Q: What does B3LYP+D4 give for a (10-10) slab of 2H-copper(I) gallium oxide (5.1 Å film)?
A: The calculated minimum vertical band gap is 3.423 eV.
Measurements on bulk CuGaO2 (Pna21) find a band gap of 1.47 eV (powder, diffuse reflectance absorption edge).

Q: What does RPBE give for the (11-20) surface of NiFe (P-6m2) (4.9 Å film)?
A: The density of states N(E) averaged over approximately EF ± 0.2 eV is 0.959 states/eV per atom, the spin polarization near the Fermi level is -62.94 % and the maximum atom-resolved spin moment is 3.091 μB.

Task: estimate the DFT-r2SCAN result for a neutral V_Si center in monoclinic Si2GeO6 (C2, no. 5) (36-atom cell, from the pure elements) (remark: doubtful: it includes the strain energy of another functional's geometry).
Answer: defect formation enthalpy ΔHf 16.52 eV

Q: What does MACE-MPA-0 (machine-learned potential) give for orthorhombic KYOS (Pmm2, no. 25)?
A: The E_f is -2.13 eV/atom.

Q: What does DFT-r2SCAN give for a neutral C_i center in tetragonal LiTiO2 (I41/amd, no. 141) (32-atom cell, from the pure elements) (remark: doubtful: it includes the strain energy of another functional's geometry)?
A: The defect formation enthalpy ΔHf is 4.81 eV.

Q: What does PET-MAD-S 1.6 (machine-learned potential) give for a neutral Ti_i center in trigonal HfTiSSe3 (P3m1, no. 156) (24-atom cell, from the pure elements) (remark: doubtful: it includes the strain energy of another functional's geometry)?
A: The defect formation enthalpy ΔHf is -1.95 eV.

Q: What does DFT (LDA) give for orthorhombic Al6As4SbP (C222, no. 21)?
A: The volume is 22.8 Å3/atom.

Q: What does DFT-r2SCAN give for the (010) surface of Ta2WMo2 (Fmmm) (6.9 Å film) (remark: doubtful: it includes the strain energy of another functional's geometry)?
A: The E_surf is 2.99 J m-2.

Task: estimate the DFT (LDA) result for a (11-20) slab of hexagonal molybdenum monophosphide (9.6 Å film).
Answer: mean nearest-neighbor separation 2.398 angstrom, extent of the slab's atomic coordinates along the surface normal 8.239 angstrom and shortest interatomic distance d_min 2.351 angstrom

Q: What does DFT-r2SCAN give for tetragonal Li3Cl2I (I4/mmm, no. 139)?
A: The volume is 20.5 Å3/atom.

Q: What does DFT-PBE give for a neutral V_W center in wolfram (32-atom cell)?
A: The mean outward relaxation of the nearest neighbours around the defect is -0.022 angstrom and the largest displacement of a host atom is 0.025 angstrom.

Task: estimate the DFT-r2SCAN result for Y2TaNbO8 (Immm) (remark: doubtful: it includes the strain energy of another functional's geometry).
Answer: ΔE_mix vs. Cmmm YTaO4 and Cmmm YNbO4 -0.629 meV per atom

Q: What does DFT-r2SCAN give for a (11-20) slab of rhombohedral TiTaSi2 (R-3m, no. 166) (5.4 Å film) (remark: doubtful: it includes the strain energy of another functional's geometry)?
A: The E_surf is 1.98 J m-2.

Q: What does DFT-PBEsol give for a Li_Ni center in trigonal Co2NiSi6 (P-3m1, no. 164) (1 in 4)?
A: The substitutional energy is 2.73 eV.

Q: What does DFT-PBE give for a sheet of α-MoO3 (Pnma) (1 layer)?
A: The valence band maximum below the vacuum level is 8.45 eV.
When MoO3 (Pnma) is measured, the ionisation energy is 9.5 eV.

Q: What does optB88-vdW give for a (11-20) slab of rhombohedral InBP2 (R3m, no. 160) (3.6 Å film) (remark: doubtful: it includes the strain energy of another functional's geometry)?
A: The E_surf is 0.25 J m-2.

Q: What does DFT-PBE give for the (010) surface of MnP-type PdSi (Pnma) (13.8 Å film)?
A: The work function is 4.65 eV.

Q: What does HSE06@PBE give for the (010) surface of GeSiO4 (P21/c) (4.3 Å film)?
A: The calculated minimum vertical band gap is 5.009 eV.

Task: estimate the optB88-vdW result for rhombohedral MnBi2Te4 (R-3m, no. 166).
Answer: E_f -0.18 eV/atom

Q: What does PBE+D3(BJ) give for In substituting for Cd in a sheet of CdCl2 (25% In) (remark: doubtful: the moment doesn't fit the electron count, so bands are partly filled on this k-mesh)?
A: The calculated largest gap near EF is 2.317 eV and the calculated E_gap (HOMO-LUMO) is 0.000 eV.

Q: What does DFT-PBE give for a neutral V_Zn center in CsCl-type TiZn (32-atom cell)?
A: The mean outward relaxation of the nearest neighbours around the defect is -0.128 angstrom and the largest displacement of a host atom is 0.128 angstrom.

Task: estimate the DFT-PBE result for cubic ZrIn3N4 (Pm-3m, no. 221) (remark: doubtful).
Answer: density of states N(E) averaged over approximately EF ± 0.4 eV 0.259 states/eV per atom

Task: estimate the DFT (LDA) result for a (10-10) slab of hexagonal dimagnesium stannide (P-62m, no. 189) (14.6 Å film).
Answer: E_surf 0.65 J m-2

Q: What does DFT-PBE give for rhombohedral Ga3Al2P2As3 (R3m, no. 160)?
A: The cell parameter a is 3.993 angstrom, the lattice parameter c is 48.88 angstrom, the ρ is 4.058 g/cm3, the mean nearest-neighbor separation is 2.430 angstrom and the shortest interatomic distance d_min is 2.391 angstrom.

Task: estimate the PET-OMat-S (machine-learned potential) result for monoclinic WMoSi4 (P2, no. 3).
Answer: E_f -0.36 eV/atom

Task: estimate the DFT-PBEsol result for F substituting for C (site 1 of 2) in W2C (P-31m) (1 in 9) (remark: doubtful: it includes the strain energy of another functional's geometry).
Answer: substitutional energy 3.19 eV

Task: estimate the PBEsol+D3(BJ) result for a (100) slab of orthorhombic InGaAl3As5 (Imm2, no. 44) (8.1 Å film) (remark: doubtful: it includes the strain energy of another functional's geometry).
Answer: E_surf 1.00 J m-2

Q: What does rev-vdW-DF2 give for rhombohedral GeSb2STe3 (R3m, no. 160)?
A: The cell parameter a is 4.180 angstrom, the lattice parameter c is 40.27 angstrom, the ρ is 5.978 g/cm3, the mean nearest-neighbor separation is 2.896 angstrom and the average interlayer distance d is 13.42 angstrom.

Q: What does DFT-PBEsol give for a (010) slab of calcium acetylide-II (C2/c, no. 15) (8.2 Å film)?
A: The valence band maximum below the vacuum level is 5.30 eV.

Task: estimate the DFT-PBEsol result for a (001) slab of orthorhombic Pb3S2Se (Immm, no. 71) (19.0 Å film) (remark: doubtful).
Answer: work function 4.25 eV

Task: estimate the DFT (LDA) result for a Mg_Li center in trigonal Na2LiF3 (P-3m1, no. 164) (1 in 4) (remark: doubtful: it includes the strain energy of another functional's geometry).
Answer: substitutional energy 1.80 eV

Q: What does PBE+D3(BJ) give for a sheet of 1T-SnSe2 (P-3m1) (3 layers)?
A: The cleaving energy is 0.37 J m-2.